fcc nickel was studied in PBEsol, where its atomic volume equals 10 Å³ per atom. When Ni (Fm-3m) is measured, the volume is 10.94 Å³/atom (diffraction).
monoclinic Zr₄Nb₂CN₅ (Pm, No. 6) was studied in PBEsol, where its atomic volume equals 11 Å³ per atom.
Within GFN1-xTB (tight binding), orthorhombic Ag₇Cd (Cmmm, No. 65) (biaxially strained by -1% in the (010) plane) is found to have an atomic volume of 19 Å³ per atom.
AgAuCl2 (R-3m) was studied in PBEsol, where its atomic volume equals 20 Å³ per atom.
tetragonal ZrGeO₄ (zirconium germanate) (I4̄m2, No. 119) was studied in PBE+U, where its atomic volume equals 13 Å³ per atom. When ZrGeO4 (I41/a) is measured, the volume is 10.41 Å³/atom (diffraction).
Within rVV10, Pb3Si4C3Ge4 (R3m) is found to have an atomic volume of 20 Å³ per atom.
trigonal ordered Al₀.₅In₀.₅N (P3m1, No. 156) was studied in PBEsol, where its atomic volume equals 12 Å³ per atom.
Within EAM (force field), L12 Fe3Pt (Pm-3m) is found to have an atomic volume of 12 Å³ per atom. In experiments on it, the volume is 12.97 Å³/atom (diffraction).
trigonal TiPt₂Se₆ (P3̄m1, No. 164) (uniaxial strain ∥ [11̄00]: +1.2%) was studied in PBE+D3(BJ), where its atomic volume equals 21 Å³ per atom.
monoclinic In₂GaAlS₆ (Cm, No. 8) was studied in MACE-MPA-0 (machine-learned potential), where its atomic volume equals 23 Å³ per atom.
Within PBE, cubic Ta₂MoCd (Fm3̄m, No. 225) is found to have an atomic volume of 18 Å³ per atom.
rhombohedral Bi₅Sb₃ (R3m, No. 160) (uniaxial strain ∥ [112̄0]: +0.8%) was studied in PBE, where its atomic volume equals 35 Å³ per atom.
Within r2SCAN, rhombohedral InScO₃ (R3̄c, No. 167) is found to have an atomic volume of 12 Å³ per atom.
rhombohedral ordered Sn₀.₂Si₀.₃Ge₀.₅ (R3m, No. 160) (uniaxial strain ∥ [11̄00]: -3%) was studied in SevenNet-l3i5 (machine-learned potential), where its atomic volume equals 24 Å³ per atom.
Within PBE, orthorhombic MgCr₂O₄ (magnesium chromite) (Cmc2₁, No. 36) (uniaxial strain ∥ [001]: +0.5%) is found to have an atomic volume of 10 Å³ per atom. Measurements on unstrained MgCr2O4 (Fd-3m) find a volume of 10.33 Å³/atom (diffraction).
tetragonal BaAl₂HfO₆ (I4̄2m, No. 121) was studied in PBEsol, where its atomic volume equals 11 Å³ per atom.
Within SevenNet-l3i5 (machine-learned potential), rhombohedral VCo₃Si₄ (R3, No. 146) is found to have an atomic volume of 12 Å³ per atom.
wurtzite copper hydride was studied in PBE, where its atomic volume equals 8 Å³ per atom. Experiment gives CuH (P63mc) a volume of 8.36 Å³/atom (diffraction).
Within SevenNet-0 (machine-learned potential), trigonal BeZn₃S₄ (P3m1, No. 156) is found to have an atomic volume of 19 Å³ per atom.
Within PBEsol, rhombohedral GaFeO₃ (R3̄, No. 148) (uniaxial strain ∥ [11̄00]: -1.5%) is found to have an atomic volume of 10 Å³ per atom.
hexagonal Ti₃Pb (P6₃/mmc, No. 194) was studied in PBEsol, where its atomic volume equals 18 Å³ per atom.
monoclinic CoPt₃Ge₄ (Pm, No. 6) (biaxially strained by -1.6% in the (010) plane) was studied in PBE, where its atomic volume equals 16 Å³ per atom.
orthorhombic Ir₃Ni₂Ge₂Si₃ (Cmmm, No. 65) was studied in PBE+D3(BJ), where its atomic volume equals 14 Å³ per atom.
Within PBE+D4, trigonal ordered Cd₀.₅Zn₀.₅Se (P3m1, No. 156) is found to have an atomic volume of 26 Å³ per atom.
rhombohedral ordered CdSe₀.₅Te₀.₅ (R3̄m, No. 166) (biaxially strained by -1.2% in the (0001) plane) was studied in PBEsol, where its atomic volume equals 24 Å³ per atom.
Within PBEsol+D3(BJ), Mg5ZnO6 (Cmmm) is found to have an atomic volume of 9 Å³ per atom.
Within LDA, ScGa2AlS6 (R3) is found to have an atomic volume of 18 Å³ per atom.
Within PBE, orthorhombic Li₂PbIn (Pmmm, No. 47) (P4/mmm site ordering, fraction of unlike pairs = 33%) is found to have an atomic volume of 21 Å³ per atom.
rock-salt magnesium telluride (pressurized to 3 GPa) was studied in PBE, where its atomic volume equals 25 Å³ per atom. Experimentally, MgTe (P63mc) at ambient pressure has a volume of 33.00 Å³/atom (diffraction).
Within CHGNet 0.3.0 (machine-learned potential), cubic MnZn (Pm3̄m, No. 221) (remark: not the ground state) is found to have an atomic volume of 14 Å³ per atom. In experiments on MnZn (Pm-3m), the volume is 14.47 Å³/atom (diffraction).
Within LDA, hcp Ag (P63/mmc) (started as hcp) is found to have an atomic volume of 16 Å³ per atom. Experimentally, it has a volume of 17.81 Å³/atom (diffraction).
Ag2HN (R3m) was studied in r2SCAN, where its atomic volume equals 13 Å³ per atom.